{"formula": "Sr2Sn2AsP", "sg": "Pm, #6", "xc": "MACE-MPA-0 (machine-learned potential)", "atomic volume [Å³/atom]": 28.8}
{"formula": "Ca-Mg-Pt compound CaMg2Pt2", "sg": "I4/mmm, #139", "xc": "HSE06 hybrid DFT", "atomic volume [Å³/atom]": 20.7}
{"formula": "SnGeSSe", "sg": "R3m, #160", "xc": "PET-OMAD-S (machine-learned potential)", "atomic volume [Å³/atom]": 22.8}
{"formula": "HfGaSi (hafnium gallium silicide)", "sg": "Imma, #74", "xc": "HISS", "atomic volume [Å³/atom]": 16.0}
{"formula": "BaZn2Si2 (barium zinc silicide)", "sg": "P-3m1, #164", "xc": "DFT (PBEsol)", "atomic volume [Å³/atom]": 22.7}
{"formula": "Ba-Ag-Zn-Ga compound BaAgZn2Ga", "sg": "Imm2, #44", "case": "at 2 GPa", "xc": "PET-OMAD-S (machine-learned potential)", "atomic volume [Å³/atom]": 21.1}
{"formula": "Sr2MgSe3 (strontium magnesium selenide)", "sg": "Immm, #71", "xc": "LAK", "atomic volume [Å³/atom]": 28.2}
{"formula": "KNaTa2O6 (potassium sodium tantalum oxide)", "sg": "Fm-3m, #225", "case": "-4.5% equibiaxial strain in (001)", "xc": "DFT (PBEsol)", "atomic volume [Å³/atom]": 11.6}
{"formula": "Sc-Zr-Sn compound Sc3ZrSn2", "sg": "P-4m2, #115", "xc": "PET-MAD-S 1.6 (machine-learned potential)", "atomic volume [Å³/atom]": 24.1}
{"formula": "NaC2S2", "sg": "C2/m, #12", "xc": "AM05", "atomic volume [Å³/atom]": 23.0}
{"formula": "CaAc2O4 (calcium actinium oxide)", "sg": "I4/mmm, #139", "xc": "HSE06 hybrid DFT", "atomic volume [Å³/atom]": 16.9}
{"formula": "GaN", "sg": "R3m", "case": "+1.6% biaxial strain in the (0001) plane", "xc": "Tersoff (force field)", "atomic volume [Å³/atom]": 11.6, "measured": "unstrained GaN (P63mc): volume 11.52 Å³/atom (diffraction)"}